First-principles data

cubic zirconium oxide sulfide | PBE | volume 15.8 Å³ per atom; vs expt.: volume 15.40 Å³/atom (diffraction)
CaMgRb2F6 (space group Fm-3m), -0.5% uniaxial strain along [001] | HSE06@PBE | calculated smallest direct gap 8.933 eV
cubic lead hafnium oxide (space group #221) | PBE (remark: without LO-TO splitting) | highest zone-center phonon 560 cm⁻¹
AsO6ScSr2 (space group #123) | PET-OMAD-S (machine-learned potential) | shear modulus (Hill average) 88.94 GPa | Young's modulus (Hill average) 221.0 GPa | elastic constant C11 290.1 GPa | elastic constant C12 81.23 GPa | elastic constant C13 64.37 GPa | elastic constant C33 288.9 GPa
Al2BiLaO6 (space group #121), pressure: 1.5 GPa | PBEsol | calculated smallest direct gap 2.395 eV
SmCo4C4 (space group P42/nmc) | PBE | lattice constant a 4.862 Å | lattice constant c 7.132 Å
HfNbO6Pb2 (space group #123) | r2SCAN+rVV10 | volume 13.6 Å³ per atom
Cr2CsF10Rb (space group #4) | PBE+U | largest spin moment on one atom 2.020 μB